First-principles data

* ordered CdSi0.5Ge0.5O3 (R-3, rhombohedral), R-3 order with 0% unlike pairs: r2SCAN meta-GGA calculated E_gap 2.63 eV
* alpha-Ti3C2Si, +1% biaxial strain in the (10-10) plane: r2SCAN meta-GGA density of states N(E) averaged over approximately EF ± 0.4 eV 0.307 states/eV per atom, E_strain 3.208 meV per atom, avg. in-plane stress (+ = tension) 4.186 GPa
* CaSnCl6 (R-3, rhombohedral): GGA-PBEsol ΔEf -1.50 eV atom⁻¹
* Fe2Ti3O8 (C2/m, monoclinic): r2SCAN meta-GGA V/N 10.8 Å³/atom
* Ca2Co2CuO5 (Amm2), +2% biaxial strain in the (001) plane, other dimensions held: GGA-PBEsol net magnetic moment μ 0.39 Bohr magnetons per atom
* In2Al4As5Sb (P3m1, trigonal): r2SCAN meta-GGA V/N 25.7 Å³/atom
* CrRh6Ag (P4/mmm): MS-PBEl ΔEf 0.05 eV atom⁻¹
* Nb3NiO8 (Cm): PBEsol+DMFT largest long-lived d-shell local moment in the paramagnetic state 1.874 Bohr magnetons, largest instantaneous d-shell magnetic moment 1.915 Bohr magnetons
* Pt7In3 (C2/m, monoclinic), -0.8% uniaxial strain along [010]: r2SCAN meta-GGA cell parameter a 14.63 Å, cell parameter along the b axis 4.049 Å, c-axis lattice parameter 5.738 Å, D_calc 17.18 g cm⁻³, average nearest-neighbor distance 2.795 Å, shortest In–X distance (X in the first shell) 2.769 Å
* La2YBiTe2 (Imm2, orthorhombic), -1.2% uniaxial strain along [001]: HSE06 hybrid DFT density of states N(E) averaged over approximately EF ± 0.2 eV 0.444 states/eV per atom, E_strain 0.765 meV per atom, uniaxial tensile stress (negative in compression) -0.647 GPa
* Ga5ScN6 (Pmm2, orthorhombic), on the lattice of Ga5AlN6: r2SCAN meta-GGA calculated E_gap 2.72 eV
* Ag2PdSn (P21/m, monoclinic), +1.5% shear strain between [010] and [100]: GGA-PBEsol density of states N(E) averaged over approximately EF ± 0.2 eV 0.352 states/eV per atom, E_strain 0.152 meV per atom, shear stress τ 0.185 GPa
* 1T''-VTe2 (C2/m, monoclinic): SevenNet-0 (machine-learned potential) (remark: doubtful: it includes the strain energy of another functional's geometry) ΔEf -0.35 eV atom⁻¹
* α-MnMoO4-type CrVO4: GGA-PBEsol net magnetic moment μ 0.50 Bohr magnetons per atom
* Fe2ZnSi (P4/mmm, tetragonal): MS-B86bl density of states N(E) averaged over approximately EF ± 0.2 eV 0.818 states/eV per atom, mean magnitude of the group velocity on the Fermi surface 2.894 10⁵ m/s, spin polarisation of the electronic states near the Fermi level -64.30 %, largest single-site spin moment (m_max) 0.683 Bohr magnetons
* SnZnS2 (P63mc), on the lattice of SnZnSe2: MVS calculated E_gap 1.26 eV
* ordered Mg0.5Hg0.5SiAs2 (Ama2, orthorhombic): GGA-PBEsol D_calc 5.045 g cm⁻³, average nearest-neighbor distance 2.398 Å, cell parameter a 8.249 Å, cell parameter along the b axis 8.306 Å, c-axis lattice parameter 11.16 Å
* CaI2 (Pnma, orthorhombic): GGA-PBEsol directional harmonic mean hole mass ⟨1/mh*⟩⁻¹ 0.809 m_e, Voigt–Reuss–Hill shear modulus 6.22 GPa, polycrystalline Young's modulus (Hill) 15.96 GPa, Poisson's ratio from the Hill-averaged bulk and shear moduli 0.283, aggregate compressional wave velocity VP 2.254 km/s
* AsSe (P21/c, monoclinic), -1% uniaxial strain along [010]: r2SCAN+D3(BJ) cell parameter a 6.756 Å, cell parameter along the b axis 13.71 Å, c-axis lattice parameter 10.05 Å, D_calc 4.792 g cm⁻³, average nearest-neighbor distance 2.385 Å, shortest As–X distance (X in the first shell) 2.380 Å; vs measured: AsSe (P21/c): a = 6.73 Å (single crystal, single-crystal X-ray diffraction, on the paper's own axes); unstrained AsSe (monoclinic, P21/c): density 4.811 g/cm³
* PtAuPb2 (P-3m1, trigonal): GGA-PBEsol V/N 23.4 Å³/atom
* C2I4O2Pt2 (C2/c), -2.25% biaxial strain in the (001) plane: r2SCANh calculated smallest direct gap 2.479 eV
* Li7TaO6 (R3), +4.5% shear strain between [11-20] and [1-100]: HSE06 hybrid DFT average nearest-neighbor distance 1.911 Å, shortest Ta–X distance (X in the first shell) 1.974 Å, largest Ta–ligand distance in the first coordination shell 2.030 Å
* MgMnRu4Ga2 (P4/mmm, tetragonal): GGA-PBEsol net magnetic moment μ 0.25 Bohr magnetons per atom
* CaMnF6 (Fm-3m, cubic): PBEsol+U largest single-site spin moment (m_max) 2.569 Bohr magnetons